DFT results

Compound  Symmetry  Functional  Remark  Result  expt.
BiGa₄PSb₂  Pmm2, orthorhombic  LDA  -  ΔE_f -0.1 eV per atom  -
B20 chromium monogermanide  P2₁3, cubic  HSE12  -  density of states within about 0.2 eV of the Fermi energy 0.436 states/eV per atom; spin polarisation near the Fermi level -23.23 %; maximum spin magnetic moment on a single atom 3.758 Bohr magnetons  -
C₂GeNb₄Zn  P-6m2, hexagonal  HSE06  doubtful: it includes the strain energy of another functional's geometry  ΔE_f -0.6 eV per atom  -
MoS₂SnTe₂  P-6m2, hexagonal  r²SCAN+rVV10  without LO-TO splitting  maximum zone-center phonon frequency (no LO-TO splitting) 359 cm^-1  -
BGaIn₄Sb₆  C222, orthorhombic  PBEsol  -  transverse acoustic velocity v_T in polycrystalline form 2.019 km/s; elastic Debye temperature θ_D 215.2 K  -
rock-salt SrO  Fm-3m  rigid-ion Morse (force field)  without LO-TO splitting  maximum zone-center phonon frequency (no LO-TO splitting) 298 cm^-1  highest zone-centre phonon 227 cm⁻¹ (infrared dielectric response)
B1 aluminum nitride  -  WC  -  V/N 8 Å3/atom  AlN (P63mc): volume 10.43 Å³/atom (diffraction)
C40 niobium disilicide  P6₂22, hexagonal  r2SCAN  -  density of states within about 0.2 eV of the Fermi energy 0.352 states/eV per atom  -